DFT results

Compound & Symmetry & Case & lab value & Functional & Remark & Top optical phonon [cm-1] \\
\hline
RuSi2 & Fm-3m, no. 225 & in the unit cell of CoSi2 & - & GGA-PBEsol & without LO-TO splitting & 397 \\
ordered Cd0.25Zn0.75O & P-4m2, no. 115 & - & - & MACE-MPA-0 (machine-learned potential) & without LO-TO splitting & 510 \\
ordered PbS0.5Se0.5 & P4/mmm, no. 123 & -2% uniaxial deformation along [001] & - & GGA-PBEsol & without LO-TO splitting & 124 \\
HgInAl & F-43m & - & - & GGA-PBE & without LO-TO splitting & 140 \\
CuFe & P-6m2, no. 187 & - & - & EAM (force field) & without LO-TO splitting & 254 \\
MgN2Sn & R3m, no. 160 & - & - & DFT-LDA & without LO-TO splitting & 666 \\
Cd3Se2SnTe2 & Pm, no. 6 & - & - & rVV10 & without LO-TO splitting & 139 \\
BiSbSeTe2 & - & sheet & - & GGA-PBE & without LO-TO splitting & 165 \\
ordered Hf0.5Ti0.5O2 & P2_12_12, no. 18 & shear strain of +4.5% between the [100] and [010] directions & - & GGA-PBEsol & without LO-TO splitting & 792 \\
cubic perovskite CdF3Rb & - & in the unit cell of KCdF3 & - & GGA-PBEsol & without LO-TO splitting & 436 \\
cubic CaF2 & - & - & highest zone-centre phonon = 320 cm⁻¹ (fluorite, Raman spectroscopy) & GGA-PBEsol & without LO-TO splitting & 319 \\
Sn4SSeTe2 & Pm & - & - & PET-OMAD-S (machine-learned potential) & without LO-TO splitting & 226 \\